Simulation summary

As measured, unstrained Ga2PAs (alloy, F-43m) has a band gap of 2.0 eV (300 K). At the r2SCAN meta-GGA level, trigonal Ga2PAs [P3m1, No. 156] (same cell size and shape as Al2PAs) shows a calculated energy gap of 1.12 eV.